DFT results

| formula | symmetry | system | measured | method | remark | result |
|---|---|---|---|---|---|---|
| TaSbS$_5$ | Pm | pressure: 12 GPa | - | DFT-LDA | - | electronic DOS in a window of about ±0.2 eV centered on the Fermi energy 0.259 states/eV per atom |
| stannite Cu$_2$CdGeSe$_4$ | I$\bar{4}$2m | (001) plane strained biaxially by -1.2% | - | GGA-PBEsol | doubtful | mean in-plane normal stress in the tension-positive convention -0.653 GPa |
| lead cadmium arsenide (Pb$_2$CdAs$_2$) | Cmc2$_1$ | shear strain of +4.5% between the [100] and [001] directions | - | GGA-PBE | - | theoretical E$_g$^dir 0.558 eV |
| CdSnSi$_2$O$_7$ | C2 | (001)-plane biaxial strain: +1.5%, cell clamped out of plane | - | GGA-PBEsol | - | electron band mass 0.34 m_0 |
| TaWO5 | Amm2 | +1.5% biaxial strain in the (100) plane | - | GGA-PBEsol | - | electronic DOS in a window of about ±0.2 eV centered on the Fermi energy 0.482 states/eV per atom; strain energy per atom 10.48 meV atom⁻¹; mean in-plane normal stress in the tension-positive convention 8.318 GPa |
| C$_5$SnN$_8$ | I$\bar{4}$ | pressure: 3 GPa | - | GGA-PBEsol | - | a 6.561 Å; length of lattice vector c 5.551 Å; density 4.043 g cm⁻³; average distance from each atom to its closest neighbor 1.386 Å; shortest Sn–X distance (X in the first shell) 2.043 Å; longest Sn bond length in the first coordination shell 2.043 Å |
| orthorhombic SnSe | Pnma | shear strain of +0.75% between the [001] and [100] directions | unstrained SnSe (orthorhombic (GeS-type, Pnma)): smallest direct gap 1.07 eV (single crystal, 20 K, photoreflectance) | rev-vdW-DF2 | - | theoretical E$_g$^dir 0.721 eV |
| Ga$_2$Al$_3$BN$_6$ | P3m1 | - | - | HSE | - | theoretical band gap 4.16 eV |
| LiNbO3-type NiTiO$_3$ | - | (0001) plane strained biaxially by -2% | unstrained NiTiO3 (R-3): saturation moment per atom 0.446 μB (in a saturating field, 1.5 K, pulsed-field magnetisation) | GGA-PBE | - | magnetization M 0.00 μ_B/atom |
| intermetallic CoCu | P6$_3$/mmc | +0.8% [1$\bar{1}$00] uniaxial strain | - | MEAM (force field) | - | strain energy per atom 0.425 meV atom⁻¹; applied uniaxial stress (σ > 0 for tension) 1.480 GPa |
| SrGeMoO6 | P312 | -2.25% biaxial strain in the (11-20) plane | - | PET-OMAD-S+D3(BJ) (machine-learned potential) | - | strain energy per atom 5.942 meV atom⁻¹; mean in-plane normal stress in the tension-positive convention -3.230 GPa |
| S | P3$_1$21 | - | S (orthorhombic, Fddd): bulk modulus 7.7 GPa | r²SCAN | - | bulk modulus 12 GPa |
| ordered In$_{0.5}$Al$_{0.5}$BN$_2$ | Pm | (010) plane strained biaxially by +1% | - | HSE06@PBE | - | theoretical E$_g$^dir 1.923 eV |
| ordered Hf$_{0.5}$Ti$_{0.5}$Se$_2$ | - | sheet, ε$_{biax}$ = +0.75% in plane | - | GGA-PBE | - | average distance from each atom to its closest neighbor 2.610 Å; thickness excluding van der Waals radii 3.145 Å; shortest Se–X distance (X in the first shell) 2.598 Å; longest Se bond length in the first coordination shell 2.673 Å |
| PdNi3Si4 | Pm | - | - | GGA-PBE | - | a 5.308 Å; b lattice parameter 3.372 Å; length of lattice vector c 5.794 Å; density 6.323 g cm⁻³; average distance from each atom to its closest neighbor 2.322 Å; cell angle beta (conventional cell) 90.29 deg |
| LaYGa2O6 | R32 | - | - | HSEsol | - | theoretical band gap 5.61 eV |